First-principles data

| Compound | Space group | Case | Theory | Remark | Result | expt. |
|---|---|---|---|---|---|---|
| MgLa2O2 | I4/mmm, tetragonal | - | SevenNet-l3i5 (machine-learned potential) | - | minimum optical phonon frequency ω_min at the Γ point (imaginary modes negative) 100.1 cm^-1 | - |
| MgMnIn2F6 | Fm-3m, cubic | - | r2SCAN meta-GGA | - | magnetic moment per atom 0.5 μB per atom | - |
| CuRh2Y2 | Immm, orthorhombic | - | HSEsol | - | atomic volume 19 Å3/atom | - |
| BiSr3O | Pm-3m, cubic | - | vdW-DF3-opt2 | - | atomic volume 27 Å3/atom | - |
| Cu2C | Fm-3m, cubic | - | DFT-LDA | without LO-TO splitting | highest phonon wavenumber at q = 0 (without LO–TO splitting) 369 cm^-1 | - |
| MgGeSe3 | R-3, rhombohedral | - | DFT-LDA | - | formation energy from the elements -0.5 eV/atom | - |
| ordered Mg0.25Zn0.5Hg0.25Te | Pm, monoclinic | - | r2SCAN meta-GGA | - | formation energy from the elements -0.6 eV/atom | - |
| Tl2VF4 | I4/mmm, tetragonal | (001) in-plane biaxial strain of +1.6% | rMS-RPBEl | - | electronic DOS in a window of about ±0.2 eV centered on the Fermi energy 0.239 states/eV per atom; near-EF spin polarization 92.86 %; largest local spin magnetic moment μ_spin 2.649 μ_B | - |
| trilithium niobate | I4/mmm, tetragonal | - | HSE06 hybrid DFT | - | calculated Eg (direct) 2.690 eV | - |
| SnCdCu2S2Se2 | C2, monoclinic | - | SCAN | doubtful: the gap is so narrow that the bands may be crossed or inverted | calculated Eg 0.0 eV | - |
| Cu3Pt2Ba | P6/mmm, hexagonal | - | WC | - | electronic DOS in a window of about ±0.2 eV centered on the Fermi energy 0.351 states/eV per atom | - |
| ordered Al0.8Ga0.2N | Immm, orthorhombic | - | DFT (PBEsol) | without LO-TO splitting | highest phonon wavenumber at q = 0 (without LO–TO splitting) 770 cm^-1 | - |
| BZO | C2221, orthorhombic | constrained to the BaTiO3 lattice | DFT (PBEsol) | without LO-TO splitting | highest phonon wavenumber at q = 0 (without LO–TO splitting) 962 cm^-1 | unstrained BaZrO3 (cubic perovskite, Pm-3m): highest zone-centre phonon = 516 cm⁻¹ (single crystal, infrared reflectivity with Kramers-Kronig analysis) |
| ordered MgSiP0.5Sb0.5As | C2, monoclinic | - | r2SCAN+rVV10 | - | orientationally averaged effective hole mass (harmonic average) 0.270 m_0; ΔE_mix vs. C2 Mg2Si2PAs3 and C2 Mg2Si2PSb3 8.594 meV/atom | - |
| magnesium difluoride | Fd-3m, cubic | - | r2SCAN meta-GGA | - | minimum optical phonon frequency ω_min at the Γ point (imaginary modes negative) 35.40 cm^-1; average high-frequency dielectric constant 1.391; polarization-averaged long-wavelength refractive index 1.179; refractive index difference ne − no 0.000 | MgF2 (P42/mnm): size of the birefringence = 0.012 (single crystal, at 589.3 nm); MgF2 (rutile, P42/mnm): electronic permittivity = 1.9, refractive index = 1.378 |
| In3ZnAg4La2 | Amm2, orthorhombic | - | r2SCAN meta-GGA | - | largest La–ligand distance in the first coordination shell 4.226 Å | - |
| GaCu2TiLa | I-4m2, tetragonal | - | r2SCAN meta-GGA | - | formation energy from the elements -0.3 eV/atom | - |
| SrCuAlSi2 | I-4m2 | - | MACE-MPA-0 (machine-learned potential) | - | minimum optical phonon frequency ω_min at the Γ point (imaginary modes negative) 54.40 cm^-1 | - |
| HfCu2MgTe4 | I-42m, tetragonal | - | DFT (PBEsol) | - | orientationally averaged effective hole mass (harmonic average) 0.851 m_0 | - |
| ReTa5 | P4/mmm, tetragonal | - | DFT-LDA | - | electronic DOS in a window of about ±0.2 eV centered on the Fermi energy 0.849 states/eV per atom | - |
| Ca3SiO | Imma, orthorhombic | - | DFT (PBEsol) | without LO-TO splitting | highest phonon wavenumber at q = 0 (without LO–TO splitting) 388 cm^-1 | - |
| BeHgGe2As4 | I-42m | - | HSEsol | doubtful | calculated Eg 0.2 eV | - |
| MoSn2Se6 | C2/m | - | r2SCAN+rVV10 | without LO-TO splitting | highest phonon wavenumber at q = 0 (without LO–TO splitting) 237 cm^-1 | - |
| TlLi2I3 | P-4m2, tetragonal | P = 3 GPa | SCAN | - | calculated Eg (direct) 3.573 eV | - |
| Na2HOCl | P4mm, tetragonal | - | r2SCAN+D3(BJ) | without LO-TO splitting | highest phonon wavenumber at q = 0 (without LO–TO splitting) 3764 cm^-1 | - |
| NbCsNa2O4 | I-42m, tetragonal | - | GAM | - | K0 37 GPa | - |
| In5AgLa | P4/mmm, tetragonal | - | SevenNet-l3i5 (machine-learned potential) | - | stiffness matrix element C44 8.16 GPa; ν_VRH 0.411; isotropic aggregate VP 2.924 km s⁻¹; transverse acoustic velocity vT in polycrystalline form 1.135 km s⁻¹; θD from the mean sound velocity 128.7 K | - |
| Ba2HfPtO6 | Fm-3m | - | DFT (PBEsol) | - | K0 179 GPa | - |
| NaO2Cl | Cmcm, orthorhombic | - | r2SCAN meta-GGA | - | orientationally averaged effective hole mass (harmonic average) 2.307 m_0 | - |
| CuHfGeSi | P4/nmm, tetragonal | - | optB88-vdW | - | formation energy from the elements -0.4 eV/atom | - |
| CaCo2Ge2 | I4/mmm | - | r2SCAN meta-GGA | - | atomic volume 16 Å3/atom | - |
| Ga2VTa | Amm2, orthorhombic | - | rev-vdW-DF2 | without LO-TO splitting | highest phonon wavenumber at q = 0 (without LO–TO splitting) 281 cm^-1 | - |